DFT results

Crystal & Space group & System & experimental value & Theory & Remark & Result \\
\hline
HfTiCN & P3m1 & - & - & PET-OMAD-S (machine-learned potential) & without LO-TO splitting & highest Γ-point phonon frequency 671 cm⁻¹ \\
zinc-blende BP & F$\bar{4}$3m, no. 216 & under uniaxial strain of +2.4% in the [111] direction & - & PET-OMat-S (machine-learned potential) & - & strain energy E$_s$ 7.276 meV/atom; stress along the uniaxial loading direction (positive for tension) 8.289 GPa \\
GaIn$_2$As$_2$Sb & I$\bar{4}$m2, no. 119 & - & - & PET-OMat-S (machine-learned potential) & - & minimum optical phonon frequency ω$_{min}$ at the Γ point (imaginary modes negative) 41.31 cm⁻¹ \\
hexagonal Li3P & P63/mmc & +0.5% biaxial strain in the (11-20) plane & unstrained Li3P (P63/mmc): volume 14.63 Å³/atom (167 K, diffraction) & DFT-PBE & - & volume per atom 14.8 Å³ per atom \\
TaSiGe$_2$ & R$\bar{3}$m, no. 166 & - & - & DFT-PBEsol & - & ρ$_{calc}$ 8.756 g/cm³; average nearest-neighbour interatomic distance 2.575 Å; cell parameter a 3.312 Å; cell length c 21.21 Å; avg. NN distance at the Ge site (6 neighbors) 2.605 Å \\
Al$_4$Sb$_3$P & P$\bar{4}$3m, no. 215 & - & - & PET-MAD-S 1.6+D3(BJ) (machine-learned potential) & - & average lattice thermal conductivity at room temperature 32.95 W/mK; average lattice thermal conductivity of the isotopically pure crystal at room temperature 33.88 W/mK \\
YTiGe & P4/nmm, no. 129 & - & - & DFT-PBEsol & - & phonon-limited in-plane resistivity ρ$_{ab}$ at room temperature 46.52 μΩ-cm; 300 K lattice-scattering resistivity along c 136.0 μΩ-cm; e-ph coupling constant 0.328; electronic mean free path ℓ at room temperature 3.435 nm \\
wurtzite ZnO & - & (0001) biaxial strain, ε = +1.6% & unstrained ZnO (P63mc): hole mass 0.59 m_e (overall value) & DFT-PBEsol & - & harmonic mean of the directional hole effective masses 0.384 m_e; strain energy E$_s$ 3.890 meV/atom; half-trace of the in-plane stress tensor (compression negative) 3.393 GPa \\